compound, space group, method, result, measured
RuRh3, Cmmm, optB86b-vdW, DOS near EF (about ±0.2 eV) 1.228 states/eV per atom; mean magnitude of the group velocity on the Fermi surface 4.882 10⁵ m/s, -
ClCuO2Sr2, #166, DFT (PBEsol), atomic volume 20.9 A^3/atom, ClCuO2Sr2 (P3121): volume = 21.34 Å³/atom (diffraction)